First-principles data

DFT (PBEsol) predicts that TlGaF4 (thallium gallium fluoride) [I-4m2, no. 119] has a bulk elastic modulus of 24 GPa. EAM (force field) predicts that hcp Mg has a bulk elastic modulus of 36 GPa. Measurements on it find a bulk modulus of 35.6 GPa (polycrystal). DFT (PBEsol) gives MgCdSe2 (magnesium cadmium selenide) [I-42d, no. 122] a bulk elastic modulus of 50 GPa. SevenNet-l3i5 (machine-learned potential) predicts that ScYN2 (scandium yttrium nitride) [P4/mmm, no. 123] (constrained to the ScInN2 lattice) has a bulk elastic modulus of 245 GPa. revPBE gives ScGaO3 (scandium gallium oxide) [R32, no. 155] a bulk elastic modulus of 170 GPa. DFT (PBE) predicts that TaP (tantalum phosphide) [P-62m, no. 189] has a bulk elastic modulus of 160 GPa. Measurements on TaP (I41md) find a bulk modulus of 225 GPa (synchrotron XRD in a diamond anvil cell). PET-OMat-S (machine-learned potential) predicts that intermetallic SmLaRh2Cu2 [Imm2, no. 44] has a bulk elastic modulus of 104 GPa. GFN1-xTB (tight binding) predicts that SiSn [P-6m2, no. 187] has a bulk elastic modulus of 69 GPa. SevenNet-0 (machine-learned potential) gives YGaN2 [P-4m2] a bulk elastic modulus of 111 GPa. DFT (PBEsol) predicts that CdZnS2 (cadmium zinc sulfide) [P3m1, no. 156] (constrained to the CdZnSe2 lattice) has a bulk elastic modulus of 34 GPa. MACE-MPA-0 (machine-learned potential) gives intermetallic Co7Cu [C2/m, no. 12] a bulk elastic modulus of 189 GPa. DFT (PBE) gives Ni6PSn2 [P-62m, no. 189] a bulk elastic modulus of 143 GPa. PET-OMAD-S (machine-learned potential) predicts that Rb2WCl6 (rubidium tungsten chloride) [Fm-3m, no. 225] has a bulk elastic modulus of 13 GPa. EAM (force field) gives intermetallic Mg6AuAg [P4/mmm, no. 123] a bulk elastic modulus of 52 GPa. MACE-MPA-0 (machine-learned potential) gives SiC [Imm2] a bulk elastic modulus of 173 GPa. When SiC (zinc-blende (B3, 3C), F-43m) is measured, the bulk modulus is 221 GPa (powder, 300 K, in situ synchrotron XRD). PET-OMat-S (machine-learned potential) predicts that MgZn4S5 [R3m] has a bulk elastic modulus of 66 GPa. EAM (force field) predicts that B2 WTa has a bulk elastic modulus of 243 GPa. Stillinger-Weber (force field) predicts that Hg5Se2Te3 [Cm, no. 8] has a bulk elastic modulus of 46 GPa. PET-OMat-S (machine-learned potential) gives CaSnPbCl6 (calcium tin lead chloride) [P312, no. 149] a bulk elastic modulus of 28 GPa. PET-MAD-S 1.6 (machine-learned potential) predicts that CdSnHg2Te4 [Pmmm] has a bulk elastic modulus of 48 GPa. r²SCAN+D3(BJ) predicts that LiHgP (lithium mercury phosphide) [F-43m, no. 216] has a bulk elastic modulus of 62 GPa. DFT (PBEsol) gives Ta2NbC3 (tantalum niobium carbide) [P-3m1, no. 164] a bulk elastic modulus of 336 GPa. PET-OMat-S (machine-learned potential) gives Sr2HfPbO6 [P4/mmm] (at 6 GPa) a bulk elastic modulus of 163 GPa. PET-OMat-S (machine-learned potential) predicts that intermetallic TaWCo6 [P-6m2, no. 187] has a bulk elastic modulus of 243 GPa. DFT (PBEsol) gives LuTaO4 (lutetium tantalum oxide) [Pc, no. 7] a bulk elastic modulus of 161 GPa. DFT (PBEsol) gives Sr3SeTe2 [P-6m2, no. 187] a bulk elastic modulus of 38 GPa. DFT (PBEsol) gives Al3S4 (aluminum sulfide) [Fd-3m, no. 227] a bulk elastic modulus of 89 GPa. DFT (PBEsol) predicts that 211 MAX phase AlNb2C (constrained to the Nb2GaC lattice) has a bulk elastic modulus of 196 GPa. Experimentally, unstrained AlNb2C (P63/mmc) has a bulk modulus of 208 GPa (powder, synchrotron X-ray diffraction in diamond-anvil cell). Stillinger-Weber (force field) predicts that Cd7S5Se2 [R3m, no. 160] has a bulk elastic modulus of 59 GPa. optB88-vdW predicts that WC-type TaAs has a bulk elastic modulus of 167 GPa. PET-OMat-S (machine-learned potential) gives In2AgSn [P4/mmm] a bulk elastic modulus of 46 GPa. MACE-MPA-0 (machine-learned potential) gives intermetallic MoMn5Ir2 [Amm2, no. 38] a bulk elastic modulus of 120 GPa.